DFT results

SevenNet-l3i5 (machine-learned potential) predicts that LuBiO2 [#166] has a c44 of 12.27 GPa and a Poisson's ratio ν_H in the Hill approximation of 0.355. SevenNet-0 (machine-learned potential) gives Hf4FeAl2O [#164] a c44 of 39.17 GPa, a Poisson's ratio ν_H in the Hill approximation of 0.401, a polycrystalline P-wave velocity of 4.060 km/s, a transverse wave speed c_T in a polycrystalline solid of 1.648 km/s and a Debye temperature derived from elastic moduli of 215.4 K. PET-OMAD-S (machine-learned potential) predicts that Ir2PbB2 [I4/mmm] has a c44 of 0.84 GPa and a Poisson's ratio ν_H in the Hill approximation of 0.448. PET-MAD-S 1.6 (machine-learned potential) predicts that YScGa6 [#123] has a c44 of 43.61 GPa, a Poisson's ratio ν_H in the Hill approximation of 0.204, a polycrystalline P-wave velocity of 4.406 km/s, a transverse wave speed c_T in a polycrystalline solid of 2.686 km/s and a Debye temperature derived from elastic moduli of 336.2 K. MACE-MPA-0 (machine-learned potential) gives ordered SnSe0.2Te0.8 [#166] a c44 of 33.47 GPa, a Poisson's ratio ν_H in the Hill approximation of 0.276, a polycrystalline P-wave velocity of 3.273 km/s, a transverse wave speed c_T in a polycrystalline solid of 1.822 km/s and a Debye temperature derived from elastic moduli of 191.0 K. GGA-PBEsol predicts that Ti2FeIr2PdTl2 [#115] (on the lattice of Ti2FeIr2PdAl2) has a c44 of 141.6 GPa and a largest atomic spin magnetic moment of 0.844 Bohr magnetons. r²SCAN predicts that K2NiCl5 [#107] (on the lattice of Rb2NiCl5) has a c44 of 2.21 GPa, a largest atomic spin magnetic moment of 0.857 Bohr magnetons, a Poisson's ratio ν_H in the Hill approximation of 0.320, a polycrystalline P-wave velocity of 2.587 km/s, a transverse wave speed c_T in a polycrystalline solid of 1.331 km/s and a Debye temperature derived from elastic moduli of 143.5 K. PET-OMat-S (machine-learned potential) predicts that Ag8Ni [#139] has a c44 of 38.94 GPa, a Poisson's ratio ν_H in the Hill approximation of 0.383, a polycrystalline P-wave velocity of 3.587 km/s, a transverse wave speed c_T in a polycrystalline solid of 1.560 km/s and a Debye temperature derived from elastic moduli of 204.0 K. PET-MAD-S 1.6 (machine-learned potential) predicts that Al3VO7 [#160] has a c44 of 73.36 GPa, a Poisson's ratio ν_H in the Hill approximation of 0.312, a polycrystalline P-wave velocity of 8.697 km/s, a transverse wave speed c_T in a polycrystalline solid of 4.545 km/s and a Debye temperature derived from elastic moduli of 681.6 K. MACE-MPA-0 (machine-learned potential) gives CsKOsO4 [#82] (on the lattice of CsRbOsO4) a c44 of 2.47 GPa, a Poisson's ratio ν_H in the Hill approximation of 0.387, a polycrystalline P-wave velocity of 2.324 km/s, a transverse wave speed c_T in a polycrystalline solid of 0.997 km/s and a Debye temperature derived from elastic moduli of 110.8 K. HSE gives BiY2FeO6 [#146] (remark: not the ground state) a c44 of 55.83 GPa, a largest atomic spin magnetic moment of 4.134 Bohr magnetons, a Poisson's ratio ν_H in the Hill approximation of 0.334, a polycrystalline P-wave velocity of 5.711 km/s, a transverse wave speed c_T in a polycrystalline solid of 2.849 km/s and a Debye temperature derived from elastic moduli of 396.2 K. PET-OMat-S (machine-learned potential) gives NbTiMoCo [#99] a c44 of 30.95 GPa, a Poisson's ratio ν_H in the Hill approximation of 0.375, a polycrystalline P-wave velocity of 5.447 km/s, a transverse wave speed c_T in a polycrystalline solid of 2.438 km/s and a Debye temperature derived from elastic moduli of 330.7 K. r²SCAN predicts that FeCo2Ni9 [P4/mmm] (at 4 GPa) has a c44 of 145.1 GPa and a largest atomic spin magnetic moment of 3.168 Bohr magnetons. PET-OMat-S (machine-learned potential) gives HfZr4Ag [#123] a c44 of 58.64 GPa, a Poisson's ratio ν_H in the Hill approximation of 0.322, a polycrystalline P-wave velocity of 4.171 km/s, a transverse wave speed c_T in a polycrystalline solid of 2.136 km/s and a Debye temperature derived from elastic moduli of 253.9 K. DFT-LDA predicts that RbKNaBi [#186] has a c44 of 7.36 GPa, a Poisson's ratio ν_H in the Hill approximation of 0.252, a polycrystalline P-wave velocity of 2.637 km/s, a transverse wave speed c_T in a polycrystalline solid of 1.519 km/s and a Debye temperature derived from elastic moduli of 149.4 K. WC predicts that LiCrTe2 [#164] has a c44 of 28.69 GPa, a largest atomic spin magnetic moment of 2.817 Bohr magnetons, a Poisson's ratio ν_H in the Hill approximation of 0.245, a polycrystalline P-wave velocity of 3.695 km/s, a transverse wave speed c_T in a polycrystalline solid of 2.148 km/s and a Debye temperature derived from elastic moduli of 252.0 K. As measured, it has an ordered moment of 3.09 μB (for Cr, 1.8 K, neutron powder diffraction).